Crystal	Space group	Case	Method	Remark	Ionization potential [eV]	measured
WSeS	-	sheet	PBE+rVV10L	doubtful	5.09	-
potassium palladium oxide (K2PdO2)	Immm, orthorhombic	(010) surface plane, film thickness 5.3 Å	r²SCAN	-	1.48	-
Zr2Pt2SeS7	-	atomically thin sheet	WC	doubtful	6.22	-
Zn4S3Te	P3m1	(11-20) surface, 9.8 Å film	RPBE	-	5.20	-
GeTe	-	sheet	DFT-LDA	-	4.29	-
wulfenite (PbMoO4)	-	(001) surface plane, film thickness 12.3 Å	RPBE	-	6.98	-
Al2BN3	-	neutral V_Al in a sheet, 24-atom host supercell	GGA-PBEsol	-	5.28	-
titanium oxide (TiO2)	Pnma, orthorhombic	(010) surface plane, film thickness 7.4 Å	HSE	-	8.78	TiO2 (phase not stated): ionisation energy 7.3 eV
Cu2O	Pn-3m	(111) surface, 4.9 Å film	GGA-PBEsol	-	5.25	ionisation energy 5.78 eV ((111) face, 90 K, 6 eV laser photoemission)
3R-MoS2	-	atomically thin sheet, number of layers: 2	DFT-LDA	doubtful	5.71	MoS2 (2H monolayer, P63/mmc): ionisation energy 6.02 eV (monolayer, UPS)
SnSiO4	Cmmm, orthorhombic	(010) surface plane, film thickness 6.4 Å	GGA-PBEsol	-	7.59	-
zinc-blende GaP	-	(110) surface plane, film thickness 7.7 Å	revPBE	-	5.25	ionisation energy 6.01 eV ((110) face)
B2NP	R3m	(11-20) surface, 7.3 Å film	revPBE	-	5.02	-
BiSb3Se3Te3	Pm, monoclinic	atomically thin sheet, number of layers: 1	HSE06@PBE	doubtful	5.22	-
Ga2AsSb	P3m1, trigonal	(11-20) surface plane, film thickness 10.6 Å	GGA-PBE	-	4.78	-
zinc-blende AlP	-	(110) surface plane, film thickness 11.7 Å	GGA-PBEsol	-	5.72	-
AgGaNBr	R3m	(11-20) surface, 6.6 Å film	GGA-PBEsol	-	5.77	-
beta-InSe	-	atomically thin sheet, number of layers: 1	r²SCAN+rVV10	-	6.27	-
GeMg2Se3	P-3m1, trigonal	(11-20) surface plane, film thickness 3.9 Å	GGA-PBEsol	-	5.56	-
indium phosphide (InP)	-	(110) surface slab, thickness ~8 Å, Bi replacing the outermost P atoms	PW91	-	3.62	-
fergusonite LaNbO4	C2/c, monoclinic	(010) surface plane, film thickness 5.7 Å	GGA-PBEsol	-	6.84	-
PbSnO2	-	sheet	GGA-PBE	doubtful	4.23	-
MgZnSe2	-	(11-20) film, about 8 Å thick, with Te for the outermost Se	revPBE	-	5.85	-
hexagonal InN	-	(10-10) surface plane, film thickness 9.3 Å	GGA-PBE	-	5.14	-